Computed values

Within r2SCAN+rVV10, ordered BaHf0.5Ti0.5S3 [P3m1] is found to have a volume of 23.9 A^3/atom.
Within r²SCAN, gadolinium(III) nitride [Fm-3m] is found to have a volume of 15.4 A^3/atom. When GdN (Fm-3m) is measured, the volume is 15.62 Å³/atom (diffraction).
Cs8Hf2Zr2Ti11GeO35Te [P1] was studied in r²SCAN, where its volume equals 18.4 A^3/atom.
AlBPN [P3m1] was studied in HSE, where its volume equals 11.4 A^3/atom.
Sc2Mo3O12 [P-421m] was studied in r²SCAN, where its volume equals 15.1 A^3/atom.
Within r²SCAN, the gadolinium gallium oxide Gd12Ga4O23 [Pm] is found to have a volume of 14.2 A^3/atom.
the titanium copper gold silicide Ti2CuAuSi2 [Pmn2_1] was studied in r²SCAN, where its volume equals 14.7 A^3/atom.
Within r2SCAN+rVV10, Nd3AsSe3 [P2_13] is found to have a volume of 25.2 A^3/atom.
the scandium aluminum oxide ScAl3O6 [Pna2_1] was studied in HSE, where its volume equals 9.8 A^3/atom.
the ruthenium aluminum germanide Ru3Al2Ge2 [I4/mmm] was studied in r²SCAN, where its volume equals 13.8 A^3/atom.
ReAu5Bi6Sb6 [P-3] was studied in r²SCAN, where its volume equals 26.4 A^3/atom.
BiSb3S6 [P2_1/m] was studied in r2SCAN+rVV10, where its volume equals 25.6 A^3/atom.